Calculated properties

Within DFT (r2SCAN), FeSi₂Ta [Pbam] is found to have an atomic volume of 13 A^3/atom.
As₂C₃Ta₃Zr [P2/m] was studied in DFT (r2SCAN), where its atomic volume equals 15 A^3/atom.
TcTiZr [P3m1] was studied in DFT-PBEsol, where its atomic volume equals 17 A^3/atom.
HfTeS [Pnma] was studied in DFT (r2SCAN), where its atomic volume equals 21 A^3/atom.
Within r2SCAN+rVV10, Ac₂GaN₃ [Cmc2₁] is found to have an atomic volume of 18 A^3/atom.
O₇Sn₂Sr₃ [Cmc2₁] was studied in DFT (r2SCAN), where its atomic volume equals 14 A^3/atom. Experiment gives O7Sn2Sr3 (Cmcm) a volume of 14.12 Å³/atom (diffraction).
Ac₂O₇Sn₂ [Fd3̄m] was studied in DFT (r2SCAN), where its atomic volume equals 15 A^3/atom.
GeP₄Sr₄ [P4̄3n] was studied in DFT (r2SCAN), where its atomic volume equals 27 A^3/atom.
Within DFT (r2SCAN), In₆Li₆Mg₆SeTe₁₇ [P1] is found to have an atomic volume of 33 A^3/atom.
BeGa₃Ta₂Zr₃ [P6₃/mcm] was studied in DFT-PBEsol, where its atomic volume equals 17 A^3/atom.
Within r2SCAN+U, BiFeO₁₅Pb₄Ti₄ [Cmm2] is found to have an atomic volume of 13 A^3/atom.
Be₂CaCu₂Si [Cmmm] was studied in DFT-PBEsol, where its atomic volume equals 13 A^3/atom.
MgTa₂O₆ (magnesium ditantalate) [Pbcn] was studied in DFT (r2SCAN), where its atomic volume equals 12 A^3/atom. In the lab, MgTa2O6 (P42/mnm) shows a volume of 11.38 Å³/atom (diffraction).
Within r2SCAN+U, Ba₂NbNiO₆ [R3m] is found to have an atomic volume of 13 A^3/atom.
Within r2SCAN+rVV10, ClGaS₂Zn [P3̄m1] is found to have an atomic volume of 22 A^3/atom.
HfLu₁₄O₄₈RhW₈ [P2] was studied in DFT (r2SCAN), where its atomic volume equals 12 A^3/atom.